According to PET-MAD-S 1.6 (machine-learned potential), Hf3Zr3RhSb2 [#189] has a bulk modulus B_0 of 114 GPa. According to DFT-PBEsol, MgIr2CoC [#123] (remark: without LO-TO splitting) has a highest phonon wavenumber at q = 0 (without LO–TO splitting) of 539 cm^-1. According to DFT-HSE06, Ir2Sn2SeS [#7] ((010) plane strained biaxially by +1.2%) (remark: doubtful) has a hole effective mass (harmonic mean over directions) of 0.329 mₑ. According to GFN1-xTB (tight binding), TiVN2 [#12] (+1.5% strain applied along the [001] axis) has an average volume per atom of 8.4 A^3/atom. According to DFT-r2SCAN, ZnTiF6 [Fm-3m] has an average volume per atom of 14.6 A^3/atom. At the DFT-r2SCAN level, Y5Ge3 [#193] (external pressure of 3 GPa) shows a lattice constant a of 8.407 Å, a lattice constant c of 6.330 Å, a ρ of 5.678 g/cm^3, a mean nearest-neighbor separation of 2.925 Å, a d_min(Ge–first shell) of 2.889 Å and a longest Ge bond length in the first coordination shell of 3.637 Å. In the lab, Y5Ge3 (hexagonal, P63/mcm) at ambient pressure shows a = 8.47, c = 6.35 Å and a density of 5.4 g/cm³. At the DFT-PBEsol level, PtSiS [#29] shows a hole effective mass (harmonic mean over directions) of 0.389 mₑ. According to SevenNet-0 (machine-learned potential), Ca2Pt2In [#15] has an average volume per atom of 23.4 A^3/atom. According to PET-OMat-S (machine-learned potential), Sc4PSeS2 [#10] ((100) plane strained biaxially by +1%) has a total energy per atom referenced to zero strain of 1.651 meV/atom and an average in-plane stress (tensile positive) of 1.390 GPa. According to DFT-r2SCAN, copper silver sulfide (AgCuS) [#63] (-3% biaxial strain in (001), no Poisson relaxation) (remark: without LO-TO splitting) has a highest phonon wavenumber at q = 0 (without LO–TO splitting) of 330 cm^-1. At the DFT-HSE06 level, Sc2Ir3In2 [#160] shows a calculated electronic band gap of 0.00 eV. At the PET-OMat-S (machine-learned potential) level, TiCu4 [I4/m] (+3% biaxial strain in the (001) plane) shows an average volume per atom of 12.8 A^3/atom. According to GW (G0W0 from r²SCAN), Ag2HgGeS2Se2 [#42] has a calculated electronic band gap of 0.69 eV. According to vdW-DF-cx, Ta2Fe3Ni4 [C2/m] has an electronic density of states near the Fermi level (within about 0.2 eV) of 0.987 states/eV per atom, a spin polarization P close to the Fermi level of -38.84 % and a highest spin magnetic moment among all atomic sites of 2.038 μB. According to DFT-PBEsol, BeSc2SiN4 [#121] (same cell size and shape as BeAl2SiN4) has a calculated electronic band gap of 0.71 eV. At the DFT-HSE06 level, silver aluminum disulfide (AgAlS2) [#40] shows an average volume per atom of 21.5 A^3/atom. In experiments on AgAlS2 (P3m1), the volume is 18.14 Å³/atom (diffraction).